Computed values

Sn₃Ge₃Cl₁₆ (space group No. 1), +1.5% axial strain in the [100] direction by DFT (LDA) -> calculated smallest direct gap 1.494 eV
scheelite-type CaMoO₄ (space group No. 88), [110], [001] shear strain component = +4.5% by GW (G0W0@PBE) -> calculated smallest direct gap 5.591 eV; vs experimental value: unstrained CaMoO4 (tetragonal scheelite, I41/a): band gap 3.79 eV (powder, UV-vis diffuse reflectance)
Zr₂SiGeO₈ (space group No. 119) by ωB97X -> calculated smallest direct gap 12.16 eV, median energy of the optical transitions 16.86 eV
CdSe (space group No. 217), cell parameters taken from HgSe by DFT (PBEsol) -> calculated smallest direct gap 0.936 eV; vs experimental value: unstrained CdSe (hexagonal, P63mc): band gap 1.8 eV
BaTi₂O₅ (space group No. 62), +0.8% axial strain in the [010] direction by SOGGA11 -> calculated smallest direct gap 3.127 eV
cubic CaSiO₃ perovskite (space group No. 221) by PBEsol+D3 -> calculated smallest direct gap 4.905 eV
C6H4BClF3PO2 (space group C2/c) by rVV10 -> calculated smallest direct gap 3.075 eV
C₂₈H₁₂F₄N₄O₂S₂ (space group No. 2) by HSE06+D3(BJ) -> calculated smallest direct gap 0.773 eV